{"formula": "Pd2Nb", "sg": "Immm, orthorhombic", "xc": "WC", "cell volume per atom [A^3/atom]": 15.4}
{"formula": "CdTi", "sg": "P4/nmm, tetragonal", "xc": "DFT (r2SCAN)", "cell volume per atom [A^3/atom]": 18.8, "lab value": "volume 18.88 Å³/atom (diffraction)"}